Crystal & Space group & lab value & Functional & Bulk modulus [GPa] \\
\hline
rhombohedral Ba$_{2}$NF & R$\bar{3}$m & - & r²SCAN & 52 \\
orthorhombic Mn$_{2}$LiN$_{3}$ & Cmc2$_{1}$ & - & r²SCAN & 105 \\
rhombohedral Nb$_{2}$HfC$_{2}$ & R$\bar{3}$m & - & r²SCAN & 235 \\
tetragonal Mg$_{4}$Te$_{3}$Se & P$\bar{4}$m2 & - & r²SCAN & 40 \\
orthorhombic CuC$_{4}$H$_{4}$O$_{4}$·H$_{2}$O & Pmn2$_{1}$ & - & r2SCAN+rVV10 & 22 \\
cubic CuSe$_{2}$ & Pa$\bar{3}$ & - & r²SCAN & 72 \\
diaspore (AlO(OH)) & Pnma & bulk modulus 145.3 GPa (ultrasonics by Haussühl) & r2SCAN+rVV10 & 160 \\
cubic MoZr$_{3}$N$_{4}$ & Pm$\bar{3}$m & - & r²SCAN & 259 \\
hexagonal LiNa$_{2}$P & P6$_{3}$/mmc & - & r2SCAN+rVV10 & 32 \\
BiInO3 & Pnma & - & r2SCAN+rVV10 & 154 \\
hexagonal YSrSi$_{4}$N$_{7}$ & P6$_{3}$mc & - & r²SCAN & 185 \\
C15 Mo$_{2}$Hf & - & - & r²SCAN & 205 \\
FeAl6Sn2 & P-62m & - & r²SCAN & 75 \\
monoclinic BaSF & C2/m & - & r²SCAN & 48 \\
Co2P & P-6 & - & r²SCAN & 223 \\
Sc4Pt7Ge6 & Im-3m & - & r²SCAN & 157 \\
thiospinel Co$_{2}$CuS$_{4}$ & - & - & r2SCAN+rVV10 & 129 \\
orthorhombic Al$_{2}$CrMoB$_{2}$ & Amm2 & - & PBEsol & 209 \\
orthorhombic Cu$_{3}$GdSr$_{2}$O$_{7}$ & Pmmm & - & r²SCAN & 140 \\
monoclinic AgP$_{2}$ & P2$_{1}$/c & - & r²SCAN & 72 \\
Th3Al2C2 & I4/mmm & - & r²SCAN & 102 \\
Sc2Fe3Al & P63/mmc & - & r²SCAN & 103 \\
cubic Cu$_{3}$CaGe$_{4}$O$_{12}$ & Im$\bar{3}$ & - & r2SCAN+U & 235 \\
rhombohedral CuPd$_{3}$Mg$_{4}$ & R$\bar{3}$m & - & r²SCAN & 96 \\
Mg3SbN & Pm-3m & - & r²SCAN & 86 \\
AlB2 & P6/mmm & bulk modulus 170 GPa & r²SCAN & 194 \\
Ti8RhCu3 & P4/mmm & - & r²SCAN & 142 \\
MgZrN2 & R-3m & - & r²SCAN & 190 \\
tetragonal Pt$_{2}$NiFe & P4/mmm & - & r²SCAN & 232 \\
orthorhombic InNi$_{2}$Y & Pmma & - & r2SCAN+rVV10 & 103 \\
cubic ZnBa & Pm$\bar{3}$m & - & r²SCAN & 23 \\
zinc-blende BiGa & - & - & r2SCAN+rVV10 & 45 \\